DFT results

Task: estimate the HSE06@PBE result for cubic ZnS (pressure: 1.5 GPa).
Answer: calculated band-gap energy 3.50 eV
As measured, ZnS (cubic, F-43m) at ambient pressure has a band gap of 3.8 eV (single crystal).

Task: estimate the PET-OMAD-S (machine-learned potential) result for tetragonal SrC$_2$ [I4/mmm].
Answer: formation energy per atom 0.09 eV atom⁻¹
Measurements on it find a formation enthalpy of -18 kcal/mol (298 K).

Q: What does PBEsol give for T2-MgAl$_2$C$_2$ (uniaxial strain ∥ [11$\bar{2}$0]: +2%, transverse dimensions constant)?
A: The strain energy is 4.469 meV atom⁻¹ and the σ (uniaxial, tension positive) is 6.376 GPa.

Task: estimate the HSE06@PBE result for brucite-type H$_2$CdO$_2$ (ε$_{biax}$ = +1% in the (0001) plane).
Answer: calculated band-gap energy 3.20 eV
In the lab, H2CdO2 (P-3m1) shows a band gap of 4.45 eV (nanostructure, 40 nm, optical absorption).

Task: estimate the r2SCAN result for TiNb$_2$CN$_2$ [P$\bar{6}$m2] (remark: without LO-TO splitting).
Answer: highest phonon wavenumber at q = 0 (without LO–TO splitting) 651 cm^-1

Q: What does LDA give for TiPdGe [F$\bar{4}$3m]?
A: The reciprocal of the direction-averaged inverse hole effective mass is 0.836 m₀, the polycrystalline shear modulus in the Voigt-Reuss-Hill approximation is 57.96 GPa, the polycrystalline Young's modulus (Hill) is 155.3 GPa, the elastic modulus C$_{11}$ is 208.3 GPa and the elastic modulus C$_{12}$ is 138.1 GPa.

Task: estimate the PBEsol result for NbCo$_2$Ga [P4/mmm].
Answer: lowest Γ-point phonon frequency excluding acoustic modes (imaginary reported as negative) 148.7 cm^-1, phonon-limited in-plane resistivity ρ$_{ab}$ at 300 K 18.19 μΩ·cm, c-axis electron-phonon resistivity at 300 K 14.30 μΩ·cm, dimensionless electron–phonon coupling λ$_{el}$-ph 0.562 and mean free path of electrons at 300 K 7.101 nm

Task: estimate the AM05 result for Ti$_2$AlN MAX phase.
Answer: cell volume per atom 12.9 Å³ per atom

Task: estimate the PET-OMAD-S (machine-learned potential) result for B2 TiRu.
Answer: ν$_H$ 0.286, polycrystalline longitudinal sound velocity 6.260 km s⁻¹, aggregate shear-wave velocity V$_S$ 3.429 km s⁻¹ and θ$_D$ from elastic constants 471.1 K

Q: What does PBEsol give for layered lithium cobalt oxide (+1.5% biaxial strain parallel to (0001))?
A: The strain energy is 4.355 meV atom⁻¹ and the mean in-plane stress σ$_∥$ (positive = tensile) is 6.218 GPa.

Task: estimate the PET-MAD-S 1.6 (machine-learned potential) result for Nb₂WCN₂ [P3m1] (remark: without LO-TO splitting).
Answer: highest phonon wavenumber at q = 0 (without LO–TO splitting) 687 cm^-1

Q: What does LDA give for VPd$_2$ [Immm]?
A: The formation energy per atom is -0.32 eV atom⁻¹.